MACE-MPA-0 (machine-learned potential) run on AgCu₂Al₄ (space group I4/mmm, #139) finished: elastic constant C44 = 46.90 GPa, Poisson's ratio (Hill average) = 0.422
DFT-HSE06 run on W₄AlC (space group I422, #97) finished: calculated band gap = 0.00 eV
BEEF-vdW run on BiSbTi₄O₁₁ (space group Cm, #8) finished: hole mass (harmonic mean over directions) = 2.135 m_e
r²SCAN+D3(BJ) run on ZrVAs2 (space group P63mc) (remark: not the ground state) finished: formation energy = -0.95 eV/atom
DFT-r2SCAN run on Ru (ruthenium metal), +2% uniaxial strain parallel to [11̄00] finished: volume = 13.6 Å³/atom [expt.: unstrained Ru (P63/mmc): volume 13.55 Å³/atom (diffraction)]
DFT-r2SCAN run on Ag₂CdPbTe₄ (space group I4̄2m, #121) finished: formation energy = -0.22 eV/atom
DFT-PBEsol run on TaWV₂C₄ (space group P2/m, #10) finished: volume = 9.7 Å³/atom
r²SCAN+SOC run on Zr₂VMo₃N₆ (space group P312, #149) finished: density of states within about 0.4 eV of the Fermi level = 0.350 states/eV per atom
DFT-r2SCAN run on Ga₃B₂P₃Sb₂ (space group R3m, #160), -0.5% biaxial strain parallel to (0001) finished: lattice constant a = 3.774 Å, lattice constant c = 47.25 Å, density = 4.849 g/cm³, mean distance to the nearest neighbour = 2.251 Å, shortest distance from B to its first shell of neighbours = 1.969 Å, longest distance from B to its first shell of neighbours = 2.277 Å
GFN1-xTB (tight binding) run on β-tin, +2% biaxial strain parallel to (110) finished: volume = 22.8 Å³/atom [expt.: unstrained Sn (I41/amd): volume 27.06 Å³/atom (298 K, diffraction)]
DFT-r2SCAN run on In3Ga3PAs5 (space group Pmm2) finished: volume = 25.1 Å³/atom
DFT-r2SCAN run on BaCd₃O₄ (space group Cmmm, #65) finished: formation energy = -1.43 eV/atom
HSEsol run on Zr2N (space group I41/amd), +1.5% biaxial strain in the (001) plane finished: volume = 16.2 Å³/atom
DFT-r2SCAN run on IrGe (space group P2₁3, #198), in the unit cell of CoGe (remark: without LO-TO splitting) finished: highest zone-center phonon = 328 cm-1
DFT-HSE06 run on CaMnF₆ (space group R3̄, #148), +1.5% biaxial (0001) strain at constant perpendicular cell length finished: largest spin moment on one atom = 2.645 μB
PET-OMAD-S+D3(BJ) (machine-learned potential) run on LiAlI4 (space group I-4) finished: formation energy = -1.15 eV/atom